Calculated properties

crystal & space group & case & theory & remark & result & experiment \\
\hline
rhodium aluminide & P6$_{3}$/mmc, hexagonal & - & DFT (r2SCAN) & - & density of states within about 0.2 eV of the Fermi level 0.642 states/eV per atom; shear modulus (Hill average) 73.80 GPa; Young's modulus (Hill average) 196.0 GPa; elastic constant C11 280.5 GPa; elastic constant C12 102.8 GPa; elastic constant C13 154.9 GPa & - \\
PbTiSe$_{3}$ & P4mm, tetragonal & - & LAK & - & formation energy -0.85 eV/atom & - \\
wurtzite InN & P63mc & +1.5% biaxial strain in the (0001) plane & DFT (PBEsol) & - & shear modulus (Hill average) 54.38 GPa; Young's modulus (Hill average) 142.4 GPa; elastic constant C11 204.8 GPa; elastic constant C12 94.69 GPa; elastic constant C13 81.67 GPa; elastic constant C33 196.6 GPa & InN (P63mc): C11 225 GPa (film, grazing-incidence inelastic x-ray scattering), C13 108 GPa (film, grazing-incidence inelastic x-ray scattering), C33 265 GPa (film, grazing-incidence inelastic x-ray scattering); unstrained InN (P63mc): C12 104 GPa (298 K) \\
rock-salt lithium chloride & Fm$\bar{3}$m, cubic & at 7.5 GPa & PBE+D3 & - & calculated smallest direct gap 7.462 eV & LiCl (Fm-3m) at ambient pressure: optical gap 8.6 eV (lowest absorption peak) \\
HfTi2C3 & P-3m1 & - & DFT (PBEsol) & - & lowest optical phonon at the zone centre (negative if imaginary) 167.7 cm⁻¹; resistivity from phonons at 300 K (in the basal plane) 14.50 μΩ cm; resistivity from phonons at 300 K (along c) 12.94 μΩ cm; electron-phonon coupling constant λ 0.206; electrons' mean free path at 300 K 20.27 nm & - \\
K2Te & Fm-3m & - & hybrid DFT (HSE06) & - & calculated smallest direct gap 2.976 eV & - \\
zinc-blende indium monophosphide & F$\bar{4}$3m, cubic & +0.75% biaxial strain in the (001) plane & GLLB-SC & - & hole mass (harmonic mean over directions) 0.173 m_e & unstrained InP (F-43m): hole mass 0.4 m_e (averaged) \\
cubic rhenium(VI) oxide & - & -2.25% uniaxial strain along [110], other dimensions held & PET-OMAD-S (machine-learned potential) & without LO-TO splitting & highest zone-center phonon frequency 786 cm-1 & - \\
PbGaGeH & P3m1, trigonal & - & MACE-MPA-0 (machine-learned potential) & - & volume 20.2 Å³/atom & - \\
Ba2SO & P4/mmm & - & DFT-LDA & doubtful: the cell and its end members may not have kept one structure & energy of mixing from BaS and BaO in the Fm-3m structure 230.0 meV/atom & - \\
columbium carbide & P6$_{3}$/mmc, hexagonal & on the lattice of NbN & DFT (PBEsol) & - & resistivity from phonons at 300 K (in the basal plane) 39.52 μΩ cm; resistivity from phonons at 300 K (along c) 25.45 μΩ cm; electron-phonon coupling constant λ 1.092; electrons' mean free path at 300 K 2.707 nm & unstrained NbC (Fm-3m): resistivity 19 μΩ cm, resistivity 35 μΩ cm (298 K); unstrained NbC (rock salt, Fm-3m): electron–phonon coupling constant 0.6 (powder, by McMillan's formula, specific heat and Tc with McMillan formula) \\
carbon & Fd$\bar{3}$m, cubic & at 4 GPa & DFT (PBE) & - & volume 5.6 Å³/atom & C (Fd-3m) at ambient pressure: volume 5.67 Å³/atom (323 K, diffraction) \\